Simulation summary

With HSE06+D3, we obtain for Hf₂SnS₄Se₂ (space group No. 164) a unit-cell edge length a of 3.680 angstrom, a lattice parameter c of 18.52 angstrom, a density of 5.826 g/cc, an average nearest-neighbour interatomic distance of 2.586 angstrom, a shortest Hf–neighbor distance in the first coordination shell of 2.546 angstrom and a longest Hf–X distance (X = first-shell neighbor) of 2.547 angstrom. With HSE06 hybrid DFT, we obtain for Li₂InAlSeS₃ (space group No. 1) ((001) plane strained biaxially by +1.6%) a unit-cell edge length a of 5.772 angstrom, a unit cell dimension b of 5.830 angstrom, a lattice parameter c of 6.680 angstrom, a density of 3.075 g/cc, an average nearest-neighbour interatomic distance of 2.355 angstrom and a shortest Li–neighbor distance in the first coordination shell of 2.444 angstrom. Calculations on the Ta-Co-Al compound Ta₂CoAl₃ (space group No. 166) (-0.5% axial strain in the [112̄0] direction) with r2SCAN meta-GGA yield a unit-cell edge length a of 5.059 angstrom, a lattice parameter c of 11.80 angstrom, a density of 9.587 g/cc, an average nearest-neighbour interatomic distance of 2.591 angstrom, a shortest Co–neighbor distance in the first coordination shell of 2.447 angstrom and a longest Co–X distance (X = first-shell neighbor) of 2.451 angstrom. With r2SCAN meta-GGA, we obtain for the La-Pd-Zn compound LaPd₄Zn (space group No. 65) ((100) plane strained biaxially by -3%) a unit-cell edge length a of 5.743 angstrom, a unit cell dimension b of 8.484 angstrom, a lattice parameter c of 4.332 angstrom, a density of 9.912 g/cc, an average nearest-neighbour interatomic distance of 2.614 angstrom and a shortest Zn–neighbor distance in the first coordination shell of 2.561 angstrom. Calculations on HfGaAl (space group Imma) with r2SCAN meta-GGA yield a unit-cell edge length a of 5.211 angstrom, a unit cell dimension b of 5.231 angstrom, a lattice parameter c of 7.364 angstrom, a density of 9.107 g/cc and an average nearest-neighbour interatomic distance of 2.748 angstrom. Calculations on tin(II) bromide (SnBr₂) (space group No. 12) (-1.5% axial strain in the [100] direction) with r²SCAN+rVV10 yield a unit-cell edge length a of 12.96 angstrom, a unit cell dimension b of 4.272 angstrom, a lattice parameter c of 10.11 angstrom, a density of 4.960 g/cc, an average nearest-neighbour interatomic distance of 2.888 angstrom and a shortest Sn–neighbor distance in the first coordination shell of 2.802 angstrom. In experiments on unstrained SnBr2 (Pnma), the density is 4.92 g/cm³. Calculations on SrPbSn₂O₆ (strontium lead tin oxide) (space group No. 146) (+1.6% axial strain in the [0001] direction) with r2SCAN meta-GGA yield a unit-cell edge length a of 5.557 angstrom, a lattice parameter c of 17.13 angstrom, a density of 6.830 g/cc, an average nearest-neighbour interatomic distance of 2.133 angstrom, a shortest Pb–neighbor distance in the first coordination shell of 2.340 angstrom and a longest Pb–X distance (X = first-shell neighbor) of 2.340 angstrom. Calculations on monoclinic gallium telluride (space group No. 12) with r²SCAN+D3(BJ) yield a unit-cell edge length a of 17.60 angstrom, a unit cell dimension b of 4.088 angstrom, a lattice parameter c of 10.55 angstrom, a density of 5.373 g/cc, an average nearest-neighbour interatomic distance of 2.539 angstrom and a lattice parameter β (conventional cell) of 105.4 degrees. Experiment gives it a = 17.404, b = 4.077, c = 10.456 Å (on the paper's own axes) and a density of 5.44 g/cm³ (monoclinic). With r2SCAN meta-GGA, we obtain for the V-Ir compound VIr₃ (space group No. 221) (P = 9 GPa) a unit-cell edge length a of 3.779 angstrom, a density of 19.32 g/cc, an average nearest-neighbour interatomic distance of 2.672 angstrom, a shortest Ir–neighbor distance in the first coordination shell of 2.672 angstrom, a longest Ir–X distance (X = first-shell neighbor) of 2.672 angstrom and a dilatation ΔV/V of -2.414 %. When VIr3 (Pm-3m) at ambient pressure is measured, a = 3.812 Å (diffraction). Calculations on TiSn₃S₈ (titanium tin sulfide) (space group No. 10) with rVV10 yield a unit-cell edge length a of 5.790 angstrom, a unit cell dimension b of 3.666 angstrom, a lattice parameter c of 12.85 angstrom, a density of 4.022 g/cc, an average nearest-neighbour interatomic distance of 2.555 angstrom and a lattice parameter β (conventional cell) of 90.88 degrees. Calculations on Ba₂Pd₂SiGe₅ (space group No. 38) with DFT (PBEsol) yield a unit-cell edge length a of 6.384 angstrom, a unit cell dimension b of 6.395 angstrom, a lattice parameter c of 10.18 angstrom, a density of 7.022 g/cc, an average nearest-neighbour interatomic distance of 2.678 angstrom and a shortest Pd–neighbor distance in the first coordination shell of 2.464 angstrom. With r2SCAN meta-GGA, we obtain for YCu₂As₂ (yttrium copper arsenide) (space group No. 164) a unit-cell edge length a of 4.053 angstrom, a lattice parameter c of 6.532 angstrom, a density of 6.538 g/cc and an average nearest-neighbour interatomic distance of 2.518 angstrom. With DFT (PBEsol), we obtain for InGa₆P₇ (indium gallium phosphide) (space group No. 44) ((001) plane strained biaxially by +1.6%) a unit-cell edge length a of 3.947 angstrom, a unit cell dimension b of 27.68 angstrom, a lattice parameter c of 5.418 angstrom, a density of 4.207 g/cc, an average nearest-neighbour interatomic distance of 2.379 angstrom and a shortest Ga–neighbor distance in the first coordination shell of 2.361 angstrom. Calculations on AlInGaBAs4 (space group Pm) (at 6 GPa) with HSE06 hybrid DFT yield a unit-cell edge length a of 5.559 angstrom, a unit cell dimension b of 3.789 angstrom, a lattice parameter c of 7.657 angstrom, a density of 5.374 g/cc, an average nearest-neighbour interatomic distance of 2.254 angstrom and a shortest Ga–neighbor distance in the first coordination shell of 2.386 angstrom. Calculations on MgBe₂ZnS₄ (magnesium beryllium zinc sulfide) (space group No. 111) ((001) plane strained biaxially by -1%) with HSE06 hybrid DFT yield a unit-cell edge length a of 5.089 angstrom, a lattice parameter c of 5.375 angstrom, a density of 2.815 g/cc, an average nearest-neighbour interatomic distance of 2.195 angstrom, a shortest Zn–neighbor distance in the first coordination shell of 2.338 angstrom and a longest Zn–X distance (X = first-shell neighbor) of 2.338 angstrom. With DFT (PBEsol), we obtain for the La-Cu-Al compound LaCuAl₃ (space group No. 42) a unit-cell edge length a of 6.038 angstrom, a unit cell dimension b of 6.015 angstrom, a lattice parameter c of 10.57 angstrom, a density of 4.905 g/cc, an average nearest-neighbour interatomic distance of 2.573 angstrom and an average distance from La to its 16 nearest neighbors of 3.322 angstrom. With r2SCAN meta-GGA, we obtain for the Ti-In compound Ti₅In (space group No. 189) ((0001) plane strained biaxially by +1%) a unit-cell edge length a of 5.150 angstrom, a lattice parameter c of 4.728 angstrom, a density of 5.415 g/cc, an average nearest-neighbour interatomic distance of 2.915 angstrom, a shortest Ti–neighbor distance in the first coordination shell of 2.909 angstrom and a longest Ti–X distance (X = first-shell neighbor) of 2.992 angstrom. Calculations on ScIn₂N₃ (scandium indium nitride) (space group No. 44) with r2SCAN meta-GGA yield a unit-cell edge length a of 3.515 angstrom, a unit cell dimension b of 10.51 angstrom, a lattice parameter c of 4.938 angstrom, a density of 5.766 g/cc and an average nearest-neighbour interatomic distance of 2.120 angstrom. With r2SCAN meta-GGA, we obtain for Ti5MoCo4 (space group P4/mmm) (-0.75% biaxial strain in the (110) plane) a unit-cell edge length a of 3.030 angstrom, a lattice parameter c of 14.54 angstrom, a density of 7.105 g/cc, an average nearest-neighbour interatomic distance of 2.558 angstrom, a shortest Co–neighbor distance in the first coordination shell of 2.516 angstrom and a longest Co–X distance (X = first-shell neighbor) of 3.091 angstrom. With r2SCAN meta-GGA, we obtain for wurtzite aluminum phosphide (P = 6 GPa) a unit-cell edge length a of 3.786 angstrom, a lattice parameter c of 6.226 angstrom, a density of 2.490 g/cc, an average nearest-neighbour interatomic distance of 2.322 angstrom, a shortest P–neighbor distance in the first coordination shell of 2.322 angstrom and a longest P–X distance (X = first-shell neighbor) of 2.331 angstrom. Measurements on AlP (cubic, F-43m) at ambient pressure find a density of 2.4 g/cm³ (300 K). Calculations on Li₂GeMoN₄ (space group No. 82) ((001) plane strained biaxially by -1%) with HSE06 hybrid DFT yield a unit-cell edge length a of 4.640 angstrom, a lattice parameter c of 8.669 angstrom, a density of 4.244 g/cc, an average nearest-neighbour interatomic distance of 1.907 angstrom, a shortest Ge–neighbor distance in the first coordination shell of 1.847 angstrom and a longest Ge–X distance (X = first-shell neighbor) of 1.847 angstrom. Calculations on delafossite YCuO2 (space group R-3m) with HSE06 hybrid DFT yield a unit-cell edge length a of 6.101 angstrom, a unit cell dimension b of 3.522 angstrom, a lattice parameter c of 6.058 angstrom, a density of 4.995 g/cc, an average nearest-neighbour interatomic distance of 1.939 angstrom and an average distance from Y to its 6 nearest neighbors of 2.279 angstrom. In experiments on it, a = 3.533, c = 17.136 Å (delafossite). Calculations on CaAuSb (calcium gold antimonide) (space group No. 186) with DFT (PBEsol) yield a unit-cell edge length a of 4.650 angstrom, a lattice parameter c of 7.599 angstrom, a density of 8.373 g/cc and an average nearest-neighbour interatomic distance of 2.865 angstrom. Calculations on FrAgCu₂Se₂ (francium silver copper selenide) (space group No. 12) ((010) plane strained biaxially by -1%) with r2SCAN meta-GGA yield a unit-cell edge length a of 9.832 angstrom, a unit cell dimension b of 5.382 angstrom, a lattice parameter c of 7.210 angstrom, a density of 5.363 g/cc, an average nearest-neighbour interatomic distance of 2.552 angstrom and a shortest Se–neighbor distance in the first coordination shell of 2.277 angstrom. Calculations on SnGe3 (space group P-4m2) with r2SCAN meta-GGA yield a unit-cell edge length a of 4.172 angstrom, a lattice parameter c of 5.926 angstrom, a density of 5.418 g/cc and an average nearest-neighbour interatomic distance of 2.530 angstrom. With r2SCAN meta-GGA, we obtain for Ba3SiO (space group Imma) a unit-cell edge length a of 7.564 angstrom, a unit cell dimension b of 10.78 angstrom, a lattice parameter c of 7.573 angstrom, a density of 4.908 g/cc, an average nearest-neighbour interatomic distance of 2.834 angstrom and a shortest O–neighbor distance in the first coordination shell of 2.712 angstrom. With r2SCAN meta-GGA, we obtain for wurtzite GaP (space group P63mc) (+1% biaxial strain in the (11-20) plane) a unit-cell edge length a of 3.867 angstrom, a lattice parameter c of 6.400 angstrom, a density of 4.066 g/cc, an average nearest-neighbour interatomic distance of 2.365 angstrom, a shortest P–neighbor distance in the first coordination shell of 2.365 angstrom and a longest P–X distance (X = first-shell neighbor) of 2.387 angstrom. When GaP (P63mc) is measured, a = 3.842, c = 6.335 Å (nanostructure, synchrotron X-ray diffraction). When unstrained GaP (zincblende, F-43m) is measured, the density is 4.14 g/cm³ (300 K). With r2SCAN meta-GGA, we obtain for rocksalt sodium bromide (space group No. 225) a unit-cell edge length a of 5.948 angstrom, a density of 3.248 g/cc, an average nearest-neighbour interatomic distance of 2.974 angstrom, a shortest Na–neighbor distance in the first coordination shell of 2.974 angstrom and a longest Na–X distance (X = first-shell neighbor) of 2.974 angstrom. In the lab, NaBr (Fm-3m) shows a = 5.96 Å (rock-salt (B1), 298 K) and a density of 3.21 g/cm³ (cubic, 293 K). Calculations on Ta2NbC2Si (space group I4mm) with r2SCAN meta-GGA yield a unit-cell edge length a of 3.085 angstrom, a lattice parameter c of 17.72 angstrom, a density of 9.982 g/cc and an average nearest-neighbour interatomic distance of 2.262 angstrom. Calculations on PdPtAgGa (space group I4/mmm) (+2% biaxial strain in the (001) plane) with r2SCAN meta-GGA yield a unit-cell edge length a of 4.208 angstrom, a lattice parameter c of 13.98 angstrom, a density of 12.85 g/cc, an average nearest-neighbour interatomic distance of 2.659 angstrom, a shortest Pd–neighbor distance in the first coordination shell of 2.621 angstrom and a longest Pd–X distance (X = first-shell neighbor) of 3.055 angstrom. With r2SCAN meta-GGA, we obtain for the Nb-Mo compound Nb₃Mo₅ (space group No. 229) a unit-cell edge length a of 6.405 angstrom, a density of 9.588 g/cc and an average nearest-neighbour interatomic distance of 2.773 angstrom. Calculations on ordered Hf₀.₅Ti₁.₅Cu (space group No. 99) with r2SCAN meta-GGA yield a unit-cell edge length a of 3.005 angstrom, a lattice parameter c of 10.64 angstrom, a density of 7.760 g/cc and an average nearest-neighbour interatomic distance of 2.704 angstrom.